DFT results

| Compound | Symmetry | System | Theory | Remark | Formation enthalpy [eV atom⁻¹] | measured |
|---|---|---|---|---|---|---|
| VMnFeCo | F-43m | - | DFT (r2SCAN) | doubtful | -0.22 | - |
| Mg6ZnO7 | I4/mmm | - | DFT (LDA) | doubtful: it includes the strain energy of another functional's geometry | -2.96 | - |
| InNbO3 | R-3 | sheet, 1 layer | rVV10 | - | -2.23 | - |
| Bi3SbS6 | Cmc21 | - | DFT (PBEsol) | - | -0.29 | - |
| Zr3Fe2Rh | P4/mmm | - | DFT (r2SCAN) | - | -0.33 | - |
| Sc2AgGa2 | P4/mbm | - | DFT (r2SCAN) | - | -0.58 | - |
| Ni3AgCu2Al8 | Pm | - | hybrid DFT (HSE06) | - | -0.22 | - |
| Hf5Te8 | C2/m | - | DFT (r2SCAN) | - | -0.93 | - |
| Ba4MgZn3Ge4 | Imm2 | - | r²SCAN+D3(BJ)-ATM | doubtful: it includes the strain energy of another functional's geometry | -0.57 | - |
| EuGe2-type BaSi2 | - | - | PET-MAD-S 1.6 (machine-learned potential) | - | -0.44 | BaSi2 (Pnma): formation enthalpy -140 kJ/mol (powder, Knudsen effusion vapour pressures) |
| Ir6TeS3 | R3 | - | PET-OMAD-S (machine-learned potential) | - | 0.23 | - |
| PtCo5Al6 | Cmmm | - | GAM | doubtful: it includes the strain energy of another functional's geometry | -0.54 | - |
| Hf2TaGe6 | C222 | - | DFT (PBEsol) | - | -0.47 | - |
| TlAg3Al2F10 | Pmm2 | - | vdW-DF3-opt1 | - | -2.32 | - |
| Ni2GaGe2 | Pmmn | - | DFT (LDA) | doubtful: it includes the strain energy of another functional's geometry | -0.21 | - |
| Li2SiSe3 | Cmc21 | - | PET-OMAD-S (machine-learned potential) | - | -0.86 | - |
| Ti6CSb2 | Fm-3m | - | r²SCAN+D3(BJ)+SOC | doubtful: it includes the strain energy of another functional's geometry | -0.60 | - |
| BaSr3Hf2Se8 | Pm | - | hybrid DFT (HSE06) | - | -1.85 | - |
| MoRuAl | I4mm | - | DFT (PBEsol) | - | -0.37 | - |
| InGaSTe | P-3m1 | two-dimensional (2D) nanosheet, 1 layer | MACE-MPA-0+D3(BJ) (machine-learned potential) | - | -0.33 | - |
| Mo3W3Al8 | Amm2 | - | PET-MAD-S 1.6 (machine-learned potential) | - | -0.13 | - |
| Ti12Cu3Ni | I4/mmm | - | DFT (PBEsol) | - | -0.10 | - |
| TaIrGe | P-43m | - | DFT (PBEsol) | - | -0.31 | - |
| Y2SnN | R-3m | - | hybrid DFT (HSE06) | doubtful: it includes the strain energy of another functional's geometry | -1.28 | - |